orthorhombic Mg2HgS3 (space group Fdd2, no. 43)
functional: r2SCAN+rVV10
shear modulus: 18 GPa
Young's modulus (Y): 49 GPa

Ruddlesden-Popper Ba2ZrO4
functional: r2SCAN+rVV10
shear modulus: 60 GPa
Young's modulus (Y): 156 GPa

Ti2InC MAX phase
functional: r2SCAN+rVV10
shear modulus: 109 GPa
Young's modulus (Y): 261 GPa

tetragonal Hf5Sb9 (space group P4/n, no. 85)
functional: DFT-r2SCAN
shear modulus: 50 GPa
Young's modulus (Y): 128 GPa

hexagonal NaMo3Te3 (space group P6_3/m, no. 176)
functional: DFT-r2SCAN
shear modulus: 18 GPa
Young's modulus (Y): 47 GPa

Hf6Co23 (space group Fm-3m)
functional: r2SCAN+rVV10
shear modulus: 96 GPa
Young's modulus (Y): 247 GPa

orthorhombic SrGaAs (space group Pnma, no. 62)
functional: DFT-r2SCAN
shear modulus: 16 GPa
Young's modulus (Y): 43 GPa

orthorhombic Ba2CeO4 (space group Pbam, no. 55)
functional: DFT-r2SCAN
shear modulus: 38 GPa
Young's modulus (Y): 100 GPa

tetragonal Ho4In3 (space group I4/mmm, no. 139)
functional: r2SCAN+rVV10
shear modulus: 30 GPa
Young's modulus (Y): 77 GPa

rhombohedral Ca2RhCu3 (space group R-3m, no. 166)
functional: DFT-r2SCAN
shear modulus: 37 GPa
Young's modulus (Y): 98 GPa

rhombohedral Sc3Rh4Ga (space group R-3m, no. 166)
functional: DFT-r2SCAN
shear modulus: 70 GPa
Young's modulus (Y): 183 GPa

hexagonal Zr5Ge3 (space group P6_3/mcm, no. 193)
functional: DFT-r2SCAN
shear modulus: 80 GPa
Young's modulus (Y): 199 GPa

monoclinic SiSeS (space group P2_1/c, no. 14)
functional: r2SCAN+rVV10
shear modulus: 11 GPa
Young's modulus (Y): 28 GPa

NiAs-type ZrTe
functional: DFT-r2SCAN
shear modulus: 57 GPa
Young's modulus (Y): 143 GPa

MgCdTi2O6 (space group R3)
functional: DFT-r2SCAN
shear modulus: 75 GPa
Young's modulus (Y): 195 GPa

BaTaO3 (space group Pm-3m)
functional: DFT-r2SCAN
shear modulus: 101 GPa
Young's modulus (Y): 258 GPa

rhombohedral YZn8Ti7F48 (space group R-3, no. 148)
functional: DFT-r2SCAN
shear modulus: 27 GPa
Young's modulus (Y): 56 GPa

LiCrSi2O6 pyroxene (space group C2/c, no. 15)
functional: r2SCAN+U
shear modulus: 79 GPa
Young's modulus (Y): 198 GPa

cubic Sc3SnO (space group Pm-3m, no. 221)
functional: r2SCAN+rVV10
shear modulus: 35 GPa
Young's modulus (Y): 95 GPa

CuPt-ordered Ga0.5Al0.5As
functional: DFT-r2SCAN
shear modulus: 46 GPa
Young's modulus (Y): 115 GPa

cubic La3Al (space group Pm-3m, no. 221)
functional: DFT-r2SCAN
shear modulus: 19 GPa
Young's modulus (Y): 50 GPa

tetragonal ordered Ba0.5Sr0.5O (space group I4_1/amd, no. 141)
functional: DFT-r2SCAN
shear modulus: 45 GPa
Young's modulus (Y): 114 GPa

211 MAX phase Cr2AlC
functional: DFT-r2SCAN
shear modulus: 134 GPa
Young's modulus (Y): 317 GPa
experiment: shear modulus 116 GPa (sample of density 5.1 g/cm3), Young's modulus 288 GPa

tetragonal Y2ZrN3 (space group I4/mmm, no. 139)
functional: DFT-r2SCAN
shear modulus: 144 GPa
Young's modulus (Y): 346 GPa